## rhombohedral Ca3SiO5 (R3m)
rigid-ion Morse (force field) results
average volume per atom: 14.0 Å³/atom
experimental value: volume = 13.10 Å³/atom (diffraction)

## Sr3HfSn2O9 (#65)
GGA-PBEsol results
formation energy: -2.71 eV atom⁻¹

## Sb2TeSe (P3m1)
HSE results
remark: doubtful: the gap is so narrow that the bands may be crossed or inverted
theoretical band gap: 0.12 eV

## 3R-MoSe2 (R3m), +0.75% biaxial strain in the (0001) plane
GFN1-xTB (tight binding) results
remark: doubtful: it relaxed to a cell whose proportions differ from the given one's by over 8%
average volume per atom: 20.4 Å³/atom

## Al3B3N4Sb2 (#156)
PBE+D3(BJ) results
theoretical band gap: 0.00 eV

## Fe2Co2PtNi (#99)
GGA-PBE results
remark: doubtful: the k-mesh, or the interpolation on it, may be too coarse
mean density of states in a window of roughly ±0.2 eV centred on EF: 0.738 states/eV per atom
spin polarization P close to the Fermi level: -53.83 %

## MgGe2WO5 (P3m1), at 0.5 GPa
HSE results
theoretical band gap: 0.00 eV

## ScAlN2 (#187)
B3LYP results
theoretical band gap: 3.52 eV

## Ba2SrTi3O9 (#6), under biaxial strain of +2.4% in the (001) plane, other dimensions fixed
r²SCAN results
electron effective mass: 0.86 m₀

## NaCl-type NaI
r²SCAN results
hole effective mass mh* harmonically averaged over directions: 0.817 m₀
temperature of fusion (T_fus): 837.1 K
experimental value: melting point = 662 °C

## Ge2Y2Te5 (#164), uniaxial strain ∥ [1-100]: -1.5%, transverse dimensions constant
rev-vdW-DF2 results
mean distance to the closest neighbouring atom: 2.974 Å
shortest bond length from Y to its first coordination sphere: 2.956 Å
maximum distance from Y to its first-shell neighbors: 3.205 Å

## YInGaN3 (#107)
mBJ results
theoretical minimum direct band gap: 1.281 eV